Formula  Space group  System  Functional  Remark  Result  lab value
FeAg3F7  Cmmm  +1.8% shear strain between [100] and [001]  LAK  -  density of states within about 0.4 eV of the Fermi level 0.340 states/eV per atom; spin polarisation near the Fermi level 61.66 %; largest spin moment on one atom 4.285 μB  -
Rb4TeSSe4  Cm  +2.4% biaxial strain in the (100) plane  SCAN+rVV10  -  volume 34.6 Å³/atom  -
intermetallic Ca2Au5Al2  P4/mmm  +1% biaxial strain in the (100) plane, other dimensions held  SevenNet-l3i5 (machine-learned potential)  -  energy relative to the unstrained cell 1.515 meV/atom; mean in-plane stress, positive in tension 1.108 GPa  -
USbAsO6  -  two-dimensional crystal, +2% biaxial strain in its plane  PBEsol  doubtful  electron affinity 4.25 eV  -
C8H32N4O16P4  I-4  at 4 GPa  TASK  -  calculated band gap 8.24 eV  -
inverse Heusler Ti2FeGa  F-43m  +2.4% uniaxial strain along [111], other dimensions held  r2SCAN  -  calculated band gap 0.00 eV  -
Ga13C2  R-3m  -  PET-OMat-S (machine-learned potential)  -  bulk modulus 58 GPa  -
uranium rhodium carbide (U2RhC2)  I4/mmm  -  MACE-MPA-0 (machine-learned potential)  without LO-TO splitting  top optical phonon 486 cm-1  -
CsLiTeBr4Cl2  C2  at 8 GPa  r2SCAN  -  calculated smallest direct gap 2.411 eV  -
W3Ta2TiAl2  Pm  -  PBEsol  -  volume 15.8 Å³/atom  -
intermetallic TaAl2  Fddd  -  PET-OMat-S (machine-learned potential)  -  volume 16.7 Å³/atom  -
Sc2OsNi  P4/mmm  -  HSE06  -  lowest optical phonon at the zone centre (negative if imaginary) 149.7 cm⁻¹  -
SeO2  P212121  -  v2-sregTM  -  calculated band gap 3.65 eV  -
titanium vanadium silicide (Ti2VSi2)  P4/mbm  -  SCAN+rVV10  -  density of states within about 0.2 eV of the Fermi level 0.490 states/eV per atom  -
scandium bismuth sulfide (Sc4BiS3)  I4/mmm  +2% uniaxial strain along [110], other dimensions held  r2SCAN  -  calculated band gap 0.00 eV  -
lead mercury telluride (Pb3HgTe4)  R-3m  -  PBEsol  -  lowest optical phonon at the zone centre (negative if imaginary) 37.69 cm⁻¹  -
intermetallic CrAu2  Pnma  at 12 GPa  TASK  -  net moment 0.00 μB/atom  -
barium calcium selenide (Ba3CaSe4)  P4/mmm  -  HSE06  -  lattice constant a 4.602 Å; lattice constant c 12.92 Å; density 4.660 g/cm³; mean distance to the nearest neighbour 3.138 Å  -
barium fluoride (BaF2)  P4/nmm  -  PBEsol  -  volume 17.7 Å³/atom  BaF2 (Fm-3m): volume = 19.86 Å³/atom (diffraction)
CS2  P42/mnm  at 2 GPa  r2SCAN+D3(BJ)  without LO-TO splitting  top optical phonon 1543 cm-1  CS2 (Cmce) at ambient pressure: highest zone-centre phonon = 1530 cm⁻¹ (ATR infrared)
Sn3Ge12Si  R3m  -  HSEsol  -  calculated band gap 0.00 eV  -
CsCl-type InLa  Pm-3m  on the lattice of MgLa  r2SCAN  -  mean distance to the nearest neighbour 3.446 Å; mean distance from the In site to its 8 nearest neighbours 3.446 Å  -
Ti3Ru3IrPt2Sn3  Imm2  -  r2SCAN  -  lattice constant a 4.154 Å; lattice constant b 12.44 Å; lattice constant c 7.328 Å; density 12.14 g/cm³; mean distance to the nearest neighbour 2.744 Å; shortest distance from Ti to its first shell of neighbours 2.710 Å  -
antifluorite Mg2Ge  Fm-3m  +2% uniaxial strain along [001]  LDA  -  median energy of the optical transitions 2.602 eV  -